Simulation summary

## sinoite (disilicon dinitride oxide), (010) face, 11.0 Å thick layer
PBE+D4 results
remark: doubtful: it includes the strain energy of another functional's geometry
surface energy σ: 2.27 J m⁻²

## Fe₆Co₂PtNi₃ (Amm2), Fe-site Ru (Ru_Fe) (site 2 of 3), with 8.33% ruthenium
DFT (PBEsol) results
density of states N(E) averaged over approximately EF ± 0.4 eV: 1.134 states/eV per atom
spin polarisation near the Fermi level: -11.60 %
M_tot per cell: 36.83 μ_B
highest spin moment of any atom: 2.564 μ_B

## rock-salt lithium chloride (Fm3̄m), Li-site Pb (Pb_Li), site fraction 1/16
DFT (PBE) results
remark: doubtful: it includes the strain energy of another functional's geometry
energy of substitution: 5.20 eV

## SnBiSbSe₄ (R3m), neutral Sn antisite on the Se site (Sn_Se) (next to 3 Bi and 3 Sb), 28-atom supercell, referenced to the pure elements
rev-vdW-DF2 results
ΔEf: 1.73 eV

## indium monoselenide (Cm)
PBE+D3(BJ) results
atomic volume: 29.3 Å3/atom

## CoPd (P6̄m2), (112̄0) face, 8.0 Å thick layer
PET-OMat-S (machine-learned potential) results
surface energy σ: 1.70 J m⁻²

## hafnon (hafnium silicate), (110) face, 4.6 Å thick layer
PBE0@PBE results
computed energy band gap: 6.56 eV
lab value: bulk HfSiO4 (amorphous): band gap 6.0 eV

## WMoS₂Se₂ (P3m1)
PBE+D3(BJ) results
computed largest spacing between adjacent energy levels near the Fermi level: 0.629 eV
computed E_LUMO − E_HOMO: 0.629 eV
lab value: WMoS2Se2 (alloy, P63/mmc): optical gap 1.74 eV (nanostructure, UV-Vis absorbance)

## Hf₂InN₃ (Immm)
PET-OMat-S (machine-learned potential) results
formation energy from the elements: -0.93 eV/atom

## gallium oxide (Ia3̄)
PBE+D3 results
computed largest spacing between adjacent energy levels near the Fermi level: 2.571 eV
computed E_LUMO − E_HOMO: 2.571 eV
lab value: Ga2O3 (β): band gap 4.6 eV (bulk sample, REELS)

## W2MoGe2Si4 (Fmm2), neutral Ge vacancy, 27-atom cell, from the pure elements
r2SCAN meta-GGA results
ΔEf: 1.65 eV

## PtCuNi (F-43m), neutral Ni vacancy, 24-atom cell, from the pure elements
DFT (PBEsol) results
ΔEf: 0.84 eV

## HfTaTe4 (P2/m), sheet, 2 layers
r²SCAN+rVV10 results
WF: 4.59 eV

## Co₃NiSi₈ (Pm3̄m)
DFT-LDA results
density of states N(E) averaged over approximately EF ± 0.4 eV: 0.282 states/eV per atom

## NbRh (P4/mmm)
r2SCAN meta-GGA results
computed energy band gap: 0.00 eV
lab value: band gap 0 eV (L1_0, a metal, no gap)

## TiTaAl₆ (P4/mmm), Ti-site Sc (Sc_Ti), doped at 1 in 4, biaxially strained by +1% in the (001) plane
PET-OMAD-S (machine-learned potential) results
energy of substitution: 0.12 eV

## MnGaGe (P4/nmm), (100) surface, 7.9 Å film
r2SCAN meta-GGA results
WF: 4.58 eV

## Ga₄Sc₂AlInO₁₂ (P1)
BLYP results
computed energy band gap: 2.86 eV

## Pt₃Se₄S₂, 2D sheet
HSE06 hybrid DFT results
CBM depth below vacuum: 4.30 eV

## In₄GaAs₅ (Imm2)
DFT (PBE) results
atomic volume: 28.4 Å3/atom

## 1T-tin diselenide, 2D sheet, 2-layer slab
PBE+D3 results
VBM depth below vacuum: 5.98 eV

## Mg₂CdZn₂O₅ (R3m), Zn-site Fe (Fe_Zn) (site 2 of 2), with 16.7% iron
r2SCAN meta-GGA results
remark: doubtful: the moment doesn't fit the electron count, so bands are partly filled on this k-mesh
M_tot per cell: 4.559 μ_B
highest spin moment of any atom: 3.840 μ_B

## Ga₂PSb (R3m), (112̄0) face, 6.2 Å thick layer
PBE+D4 results
VBM depth below vacuum: 4.90 eV

## Mo2SSeTe2 (P3m1), neutral Se-on-Te antisite (site 2 of 2), 24-atom cell, from the pure elements
DFT-LDA results
remark: doubtful: it includes the strain energy of another functional's geometry
ΔEf: -0.78 eV

## ZnCd3S4 (P-43m)
PBE0@PBE results
computed largest spacing between adjacent energy levels near the Fermi level: 2.844 eV
computed E_LUMO − E_HOMO: 2.844 eV

## lanthanum niobate (I4₁/a), (001) face, 11.7 Å thick layer
MACE-MPA-0 (machine-learned potential) results
surface energy σ: 0.68 J m⁻²

## WMoSe₄ (P6̄m2), neutral Li interstitial (Liᵢ), supercell of 24 atoms
r2SCAN meta-GGA results
remark: doubtful
M_tot per cell: 0.324 μ_B
highest spin moment of any atom: 0.122 μ_B

## Fe₂VSe₄ (C2/m), 2D sheet, 2-layer slab
rev-vdW-DF2 results
computed energy band gap: 0.00 eV

## MoB (I41/amd)
PET-MAD-S 1.6 (machine-learned potential) results
atomic volume: 10.3 Å3/atom
lab value: volume 10.23 Å³/atom (diffraction)

## LuIn3 (Pm-3m), (111) surface, 10.4 Å film
revPBE+D3(BJ) results
WF: 3.88 eV

## In3GaP4 (R3m)
r2SCAN meta-GGA results
computed largest spacing between adjacent energy levels near the Fermi level: 0.900 eV
computed E_LUMO − E_HOMO: 0.900 eV
lab value: In0.75Ga0.25P (P63mc): band gap 1.6 eV (nanostructure, 10 K, photoluminescence assigned to band-to-band emission)

## Ti₂SO (Imm2), (010) face, 12.2 Å thick layer
DFT (PBE) results
remark: doubtful: it includes the strain energy of another functional's geometry
surface energy σ: 0.98 J m⁻²